{"compound": "ordered Sc0.6Al0.4N", "space_group": "R-3m", "method": "r2SCAN meta-GGA", "remark": "doubtful", "lattice thermal conductivity along the c axis at 300 K [W/(m K)]": 17.49}
{"compound": "wurtzite AlAs", "system": "under uniaxial strain of -3.6% in the [0001] direction", "method": "PBEsol on HSE06 bands + SOC", "remark": "doubtful", "hole mobility at 300 K (along the stress) [cm²/(V s)]": 736.2, "hole mobility at 300 K (across the stress, on average) [cm²/(V s)]": 195.1, "observed": "unstrained AlAs (F-43m): hole mobility = 105 cm²/(V s) (300 K, Hall mobility, relatively pure samples)"}
{"compound": "Li2HgGeS2Se2", "space_group": "C2", "method": "r2SCAN meta-GGA", "density [g/cm³]": 4.623, "mean distance to the nearest neighbour [Å]": 2.353, "lattice constant a [Å]": 12.60, "lattice constant b [Å]": 5.694, "lattice constant c [Å]": 5.683, "β of the conventional cell [°]": 116.2}
{"compound": "ScZrGe2As2", "space_group": "P4mm", "method": "DFT (PBEsol)", "density of states within about 0.4 eV of the Fermi level [states/eV per atom]": 0.509}
{"compound": "SrSc2HfO6", "space_group": "P-3m1", "method": "r2SCAN meta-GGA", "mean electron effective mass [m_e]": 1.07}
{"compound": "Ag2CuSiSSe3", "space_group": "Cm", "system": "in the Ag2CdSiSSe3 lattice", "method": "BEEF-vdW", "density of states within about 0.2 eV of the Fermi level [states/eV per atom]": 0.800}
{"compound": "Zr2N", "space_group": "Pnnm", "method": "MS0", "calculated band gap [eV]": 0.00}
{"compound": "CdSiCl6", "space_group": "R-3", "method": "PET-MAD-S 1.6+D3(BJ) (machine-learned potential)", "bulk modulus [GPa]": 39}
{"compound": "ordered BaS0.2Se0.8", "space_group": "Immm", "system": "under uniaxial strain of +0.8% in the [010] direction", "method": "PET-OMat-S (machine-learned potential)", "volume [Å³/atom]": 36.8}
{"compound": "ZrTaTi2", "space_group": "Fm-3m", "method": "optB88-vdW", "density of states within about 0.2 eV of the Fermi level [states/eV per atom]": 2.022, "mean Fermi velocity [10⁵ m/s]": 3.207}
{"compound": "GaAl3BAs5", "space_group": "R3m", "method": "HSE06 hybrid DFT", "lattice constant a [Å]": 3.897, "lattice constant c [Å]": 48.16, "density [g/cm³]": 4.215, "mean distance to the nearest neighbour [Å]": 2.340, "shortest distance from As to its first shell of neighbours [Å]": 2.074, "longest distance from As to its first shell of neighbours [Å]": 2.469}
{"compound": "ZrVS4", "space_group": "P2/m", "method": "vdW-DF-C09", "formation energy [eV/atom]": -1.44}
{"compound": "Sc2RuIn", "space_group": "P4/mmm", "system": "under 1.5 GPa pressure", "method": "PET-OMat-S (machine-learned potential)", "lowest optical phonon at the zone centre (negative if imaginary) [cm⁻¹]": 111.5}
{"compound": "1T-MnSe2", "method": "LAK", "remark": "doubtful: it includes the strain energy of another functional's geometry", "formation energy [eV/atom]": -0.56, "observed": "MnSe2 (Pa-3): formation enthalpy = -180.5 kJ/mol (298 K)"}
{"compound": "Te2Se", "space_group": "P63mc", "system": "under 6 GPa pressure", "method": "rVV10", "lowest optical phonon at the zone centre (negative if imaginary) [cm⁻¹]": 35.53}
{"compound": "wurtzite SiC", "system": "biaxially strained by +1.5% in the (11-20) plane", "method": "PET-OMAD-S (machine-learned potential)", "volume [Å³/atom]": 10.6, "observed": "unstrained SiC (P63mc): volume = 10.34 Å³/atom (diffraction)"}
{"compound": "W3Pt6Co2Cu", "space_group": "Cmmm", "method": "DFT (PBEsol)", "density of states within about 0.4 eV of the Fermi level [states/eV per atom]": 0.872, "spin polarisation near the Fermi level [%]": -44.26, "shear modulus (Hill average) [GPa]": 130.8, "Young's modulus (Hill average) [GPa]": 336.7, "highest zone-centre vibration of the computed cell [cm⁻¹]": 240.0, "largest spin moment on one atom [μB]": 1.881}
{"compound": "BaNiO3", "space_group": "P63mc", "system": "under uniaxial strain of -1.5% in the [11-20] direction", "method": "DFT (PBEsol)", "lowest optical phonon at the zone centre (negative if imaginary) [cm⁻¹]": 14.25}
{"compound": "ordered GaP0.8As0.2", "space_group": "Imm2", "method": "MVS", "calculated band gap [eV]": 2.03, "observed": "GaP0.8As0.2 (alloy, F-43m): band gap = 2.06 eV (polycrystal, indirect, photovoltaic and luminescence)"}
{"compound": "CdGaAsSe", "space_group": "R3m", "method": "MACE-MPA-0 (machine-learned potential)", "formation energy [eV/atom]": -0.44}
{"compound": "YPt2Cu3", "space_group": "Imm2", "method": "MACE-MPA-0 (machine-learned potential)", "volume [Å³/atom]": 16.3}
{"compound": "Ba3Y", "space_group": "Pmm2", "method": "DFT (PBEsol)", "phonon-limited resistivity at 300 K [μΩ cm]": 103.2}
{"compound": "SnZrSe4", "space_group": "I-4", "method": "PET-OMat-S (machine-learned potential)", "lowest optical phonon at the zone centre (negative if imaginary) [cm⁻¹]": 38.23, "mean lattice thermal conductivity at 300 K [W/(m K)]": 0.603, "lattice thermal conductivity across the c axis at 300 K [W/(m K)]": 0.566, "lattice thermal conductivity along the c axis at 300 K [W/(m K)]": 0.676, "mean lattice thermal conductivity at 300 K with a single isotope of each element [W/(m K)]": 0.606}
{"compound": "HfPtAu2", "space_group": "P4/mmm", "method": "SevenNet-0 (machine-learned potential)", "formation energy [eV/atom]": -0.66}